BeF2 [I-43m] by r2SCAN => calculated minimum direct band gap 9.19 eV
AgInTe2 [P4/mmm] by r2SCAN => ΔEf -0.2 eV atom⁻¹ [measured: AgInTe2 (I-42d): formation enthalpy = -115 kJ/mol (at 298 K, by electromotive force measurements)]